Simulation summary

[HSE06] tetragonal MgAg₂SiSe₄ (I4̄2m, tetragonal) (remark: doubtful): computed smallest direct gap = 1.450 eV
[B3PW91] GaBNAs (P-6m2), +1% biaxial strain in the (0001) plane, other dimensions held: computed band gap = 0.88 eV
[r²SCAN] Zn2HgSnS4 (Pmm2): density of states within about 0.4 eV of the Fermi level = 0.155 states/eV per atom, highest zone-centre vibration of the computed cell = 265.6 cm⁻¹
[MS-B86bl] Ge2Si3C3 (Pm): volume = 13.1 Å³ per atom
[AM05] YVSe4 (I41/a): lowest optical phonon at the zone centre (negative if imaginary) = 31.96 cm⁻¹
[optPBE-vdW] hexagonal KAlPH (P6₃mc, hexagonal): electron effective mass = 0.45 electron masses
[AM05] hexagonal Zr₃Ta₃SiAs₂ (P6̄2m, hexagonal) (remark: doubtful: it includes the strain energy of another functional's geometry): formation energy = -0.76 eV per atom
[GGA-PBEsol] rhombohedral Ti₂AlC (R3̄m, rhombohedral): formation energy = -0.72 eV per atom
[r²SCAN] tetragonal CaAuZn₂Si (I4mm, tetragonal), uniaxial ε_[100] = -3.6%, ε_⊥ = 0: density of states within about 0.2 eV of the Fermi level = 0.300 states/eV per atom, energy relative to the unstrained cell = 11.88 meV/atom, uniaxial stress, positive in tension = -5.576 GPa
[OFR2] cubic V₆AlZn (Pm3̄, cubic): density of states within about 0.2 eV of the Fermi level = 1.823 states/eV per atom
[PET-OMAD-S (machine-learned potential)] trigonal Zr₂Nb₄C₃ (P3̄m1, trigonal): formation energy = -0.57 eV per atom
[r²SCAN] hexagonal Ti₃Ag (P6₃/mmc, hexagonal): density = 6.126 g/cm³, mean distance to the nearest neighbour = 2.827 Å, lattice constant a = 5.689 Å, lattice constant c = 4.864 Å, mean distance from Ti to its 12 nearest neighbours = 2.891 Å, mean distance from Ag to its 12 nearest neighbours = 2.886 Å
[PET-OMAD-S (machine-learned potential)] Cd4MgSe5 (I-4m2) (remark: without LO-TO splitting): highest zone-center phonon = 291 cm⁻¹
[HSE06] CuAu-type InGaP₂, +1% uniaxial deformation along [001]: computed band gap = 1.77 eV; vs measured: unstrained InGaP2 (alloy, F-43m): band gap = 1.9 eV (295 K)
[vdW-DF-cx] orthorhombic SrHfSi₂O₇ (Cmcm, orthorhombic): electron effective mass = 0.45 electron masses
[HSE06] rhombohedral Ca₂BiBr (R3̄m, rhombohedral), uniaxial ε_[0001] = +2%, ε_⊥ = 0: lowest optical phonon at the zone centre (negative if imaginary) = 17.47 cm⁻¹
[LDA] rock-salt germanium telluride: volume = 25.3 Å³ per atom; vs measured: volume = 27.27 Å³/atom (diffraction)
[PET-OMat-S (machine-learned potential)] Ni2CuGa (I-4m2): shear modulus (Hill average) = 51.82 GPa, Young's modulus (Hill average) = 140.3 GPa, elastic constant C11 = 206.0 GPa, elastic constant C12 = 127.5 GPa, elastic constant C13 = 146.1 GPa, elastic constant C33 = 187.5 GPa
[GGA-PBEsol] hexagonal YScCSe (P6₃mc, hexagonal): volume = 17.7 Å³ per atom
[HISS+SOC] orthorhombic Co₂Sn₃Pb (Fmm2, orthorhombic), under 8 GPa pressure: volume = 16.9 Å³ per atom
[LDA] TiCu5 (F-43m): computed band gap = 0.00 eV
[r²SCAN] K3RbMg4Bi4 (I4mm) (remark: doubtful): hole mass (harmonic mean over directions) = 0.479 m_e
[evGW0@r2SCAN] triclinic AsF₄ (P1, triclinic), under 3 GPa pressure: computed band gap = 8.54 eV
[PET-OMat-S (machine-learned potential)] orthorhombic CsRb₄Cl₅ (Immm, orthorhombic): formation energy = -2.09 eV per atom